Calculated properties

* LaLuAl$_{2}$O$_{6}$ (space group R32): HSE06@PBE theoretical band gap 7.00 eV
* Hf$_{2}$CS$_{2}$ (space group I4/mmm): PBE+D3(BJ) theoretical band gap 0.00 eV
* MoReS3Se (space group Pmm2): PBE+D3(BJ) theoretical band gap 0.00 eV
* Ga$_{2}$Al$_{2}$P$_{3}$As (space group Pm), +3.6% (100) biaxial strain: GW (G0W0 from PBE) theoretical band gap 1.60 eV
* alpha-quartz silicon dioxide (space group P3$_{2}$21): PBE+D3 theoretical band gap 5.85 eV; vs measured: band gap 9.0 eV (quartz, approximate)
* Pb$_{2}$SnTiO$_{6}$ (space group Fm$\bar{3}$m), P = 1.5 GPa: DFT-HSE06 theoretical band gap 4.25 eV
* SnSeS (space group P1), +1% (001) biaxial strain: r2SCAN+D3(BJ) theoretical band gap 0.89 eV; vs measured: SnSeS (alloy, P-3m1): band gap 1.59 eV (nanostructure, diffuse reflectance)
* InSc$_{2}$N$_{3}$ (space group I4/mmm), lattice fixed to that of YSc$_{2}$N$_{3}$: PBE0 theoretical band gap 2.42 eV
* LaIr3Pb2 (space group P6/mmm): optB86b-vdW theoretical band gap 0.00 eV
* SnSi7C8 (space group P3m1): HSE06@PBE theoretical band gap 1.74 eV
* TiNbRuAl (space group F$\bar{4}$3m): DFT-PBE theoretical band gap 0.00 eV
* BaTiO3 (space group Amm2), +2% biaxial strain in the (100) plane: DFT (LDA) theoretical band gap 2.33 eV; vs measured: unstrained BaTiO3 (P4mm): band gap 3.3 eV
* ordered AlAs$_{0.25}$P$_{0.75}$ (space group P$\bar{4}$3m), +1.5% equibiaxial strain in (111), other strain components zero: GW (G0W0 from PBE) theoretical band gap 1.88 eV
* Zn2In2O5 (space group P63/mmc): HSE06@PBE theoretical band gap 2.51 eV; vs measured: Zn2In2O5 (phase not stated): band gap 2.9 eV (3.6e+20 carriers per cm³)
* W2SSeTe2 (space group P3m1): HSE06@PBE theoretical band gap 0.90 eV
* CrTi$_{2}$TaC$_{4}$ (space group Cmmm), -2% axial strain in the [001] direction: DFT-PBE theoretical band gap 0.00 eV
* TiSn$_{3}$Se$_{8}$ (space group P$\bar{3}$m1), +2% axial strain in the [1$\bar{1}$00] direction: DFT (LDA) theoretical band gap 0.00 eV
* AgAuHgSiTe$_{4}$ (space group I$\bar{4}$): PBEsol0 theoretical band gap 0.87 eV
* W3SnS3Se5 (space group P3m1): GFN1-xTB (tight binding) (remark: doubtful: it relaxed to a cell whose proportions differ from the given one's by over 8%) theoretical band gap 0.00 eV
* Pb$_{2}$HfTiO$_{6}$ (space group Pmm2), -0.5% (001) biaxial strain: DFT-HSE06 theoretical band gap 3.62 eV
* GeSi$_{2}$N$_{4}$ (space group Pm), +2.4% (100) biaxial strain: PBE0@PBE theoretical band gap 5.28 eV
* Cd3ZnSe4 (space group Pm): DFT-r2SCAN theoretical band gap 1.15 eV
* Ge$_{5}$Si$_{9}$ (space group C2), +1.6% (001) biaxial strain: HSE06@PBE theoretical band gap 0.92 eV
* AlGe$_{2}$TaO$_{6}$ (space group P4/mmm): HSE06@PBE theoretical band gap 2.40 eV